First-principles data

Q: What does r²SCAN give for C1 Se2 Ti2 (I4/mmm) (remark: doubtful: it includes the strain energy of another functional's geometry)?
A: The formation enthalpy is -0.84 eV per atom.

Q: What does GFN1-xTB (tight binding) give for Ir1 Ru6 (P-3m1) (+1.6% (10-10) biaxial strain, out-of-plane dimension fixed)?
A: The E_strained − E_unstrained is 12.04 meV per atom and the direction-averaged in-plane stress σip (positive for tension) is 7.341 GPa.

Q: What does GGA-PBE give for Li2TaNbO6 (Fm-3m) (remark: doubtful)?
A: The hole effective mass (harmonic mean over directions) is 1.676 m₀.

When HfN (Fm-3m) is measured, the volume is 11.53 Å³/atom (diffraction).
Q: What does PBE+SOC give for δ-hafnium(III) nitride?
A: The volume per atom is 11.7 Å^3/atom.

Task: estimate the GGA-PBE result for GeSi5C5Sn (R3) (-1% biaxial strain in the (0001) plane).
Answer: cell length a 5.671 angstrom, c lattice constant 16.35 angstrom, density 4.287 g/cm^3, average distance from each atom to its closest neighbor 1.947 angstrom, min. Sn–1NN distance 2.214 angstrom and longest center-to-vertex distance in the Sn coordination polyhedron 2.237 angstrom

Task: estimate the PET-OMat-S (machine-learned potential) result for B4 Rh5 (P63/mmc).
Answer: formation enthalpy -0.35 eV per atom

Task: estimate the MACE-MPA-0 (machine-learned potential) result for C1 Ge2 Pb1 (R3m).
Answer: softest optical mode frequency at q = 0 (negative if unstable) 62.60 cm-1

Q: What does PET-OMat-S (machine-learned potential) give for antiperovskite La3InN (Pm-3m)?
A: The formation enthalpy is -0.91 eV per atom.

Experiment gives unstrained Mo (cubic, Im-3m) a density of 10.2 g/cm³.
Task: estimate the GGA-PBE result for Mo (Im-3m) (+1.6% biaxial strain in the (001) plane).
Answer: density 9.899 g/cm^3, average distance from each atom to its closest neighbor 2.755 angstrom, min. Mo–1NN distance 2.755 angstrom, longest center-to-vertex distance in the Mo coordination polyhedron 2.755 angstrom and relative change in the (001) interplanar spacing -0.994 %

Task: estimate the r²SCAN result for Ge1 Sb1 Sc1 Te4 (I-4m2) (remark: doubtful: it includes the strain energy of another functional's geometry).
Answer: formation enthalpy -0.44 eV per atom

Task: estimate the GGA-PBEsol result for Sc3In2N5 (I4/mmm).
Answer: density 6.120 g/cm^3, average distance from each atom to its closest neighbor 2.238 angstrom, cell length a 3.209 angstrom, c lattice constant 22.90 angstrom and average In-site bond length (6 nearest neighbors) 2.289 angstrom

Q: What does r2SCANh give for Be4 Mg1 S1 Se4 (Imm2)?
A: The computed direct band gap is 3.543 eV.

Q: What does GFN1-xTB (tight binding) give for Ga1 In3 N4 (Cm) (+2.4% (100) biaxial strain, out-of-plane dimension fixed)?
A: The E_strained − E_unstrained is 10.28 meV per atom and the direction-averaged in-plane stress σip (positive for tension) is 4.025 GPa.

Experimentally, GeO2 (rutile, P42/mnm) at ambient pressure has a band gap of 4.68 eV.
Q: What does PBE0@PBE give for GeO2 (Pa-3) (at 3 GPa)?
A: The computed Eg is 3.62 eV.

Q: What does GGA-PBE give for B6 Ni12 Y1 (R-3m)?
A: The largest local magnetic moment (spin contribution) is 0.000 μB.

Q: What does GGA-PBEsol give for Ce2 Hf1 O6 (I4/mmm)?
A: The total energy with respect to the P-3m1 structure is 16.97 meV per atom.

Q: What does r2SCAN+rVV10 give for Bi2 La1 O6 Ti1 (P3m1) (remark: doubtful: it includes the strain energy of another functional's geometry)?
A: The formation enthalpy is -2.24 eV per atom.

Q: What does AM05 give for an atomically thin sheet of Ga3 S1 Se2?
A: The E_vac − E_CBM is 3.81 eV.

Task: estimate the LDA result for As4 Cd2 Ge1 Sn1 (C2).
Answer: volume per atom 25.7 Å^3/atom

Task: estimate the rev-vdW-DF2 result for Hf2 Se1 Te7 W2 (P3m1).
Answer: formation enthalpy -0.35 eV per atom

Q: What does HSE06@PBE give for As2 K4 Zn1 (R-3m)?
A: The computed direct band gap is 1.456 eV.

Q: What does PET-MAD-S 1.6 (machine-learned potential) give for Al2 Ga2 In1 P5 (R3m) (-1.5% biaxial strain parallel to (11-20))?
A: The volume per atom is 21.0 Å^3/atom.

As measured, La2CoO4 (phase not stated) has an ordered moment of 2.9 μB (single crystal, for Co, same in both magnetic phases, not corrected for zero-point reduction, neutron diffraction).
Q: What does GGA-PBE give for tetragonal La2CoO4 (I4/mmm) ((110)-layered antiferromagnetic order) (remark: doubtful)?
A: The largest local magnetic moment (spin contribution) is 0.899 μB and the energy relative to the ferromagnetically initialized state is 131.2 meV per Co atom.

Task: estimate the GGA-PBE result for Co1 Cu3 Ni2 P3 (Amm2) (-0.5% biaxial strain parallel to (010)).
Answer: longest center-to-vertex distance in the P coordination polyhedron 2.520 angstrom